Calculated properties

Zr₂HfCN₂ [I4mm], +2.4% biaxial strain in the (001) plane; GGA-PBE; V/N: 12.8 A^3/atom
bcc molybdenum; GGA-PBEsol; V/N: 15.3 A^3/atom; vs measured: volume = 15.59 Å³/atom (diffraction)
Rh3Ge2Se2 [R-3m]; r²SCAN; V/N: 17.1 A^3/atom
In₄Au [Ccce]; GGA-PBEsol; V/N: 24.2 A^3/atom
Zn₂SSe [P3m1], at 3 GPa; GGA-PBEsol; V/N: 19.9 A^3/atom
NiCu7 [C2/m], +1.2% biaxial strain in the (001) plane; GGA-PBEsol; V/N: 11.4 A^3/atom
CdRbSb [P4/nmm], +1.2% biaxial strain in the (001) plane; PET-OMAD-S+D3(BJ) (machine-learned potential); V/N: 31.0 A^3/atom
MoW₂Si₆ [C222], +1% biaxial strain in the (001) plane; r²SCAN; V/N: 13.5 A^3/atom
γ-germanium nitride [Fd3̄m]; MACE-MPA-0 (machine-learned potential); V/N: 10.3 A^3/atom
NiPt₂TiSi₄ [Pm], -1% biaxial strain in the (010) plane; GGA-PBEsol; V/N: 14.3 A^3/atom
cubic potassium antimonide, at 2 GPa; PBE+D3; V/N: 33.8 A^3/atom; vs measured: K3Sb (Fm-3m) at ambient pressure: volume = 38.29 Å³/atom (diffraction)
Cd₄Ni₄Eu [P6₃/mmc]; PBE+U; V/N: 19.1 A^3/atom
WNbPb₂O₆ [P4/mmm], at 8 GPa; DFT-LDA; V/N: 12.3 A^3/atom
Sn₂CaBaO₆ [P4/mmm]; GGA-PBE; V/N: 14.0 A^3/atom
CsSnClI2 [P4/mmm]; GGA-PBEsol; V/N: 42.0 A^3/atom
CSi₂N₄ [P2₁/m]; GFN1-xTB (tight binding); V/N: 9.4 A^3/atom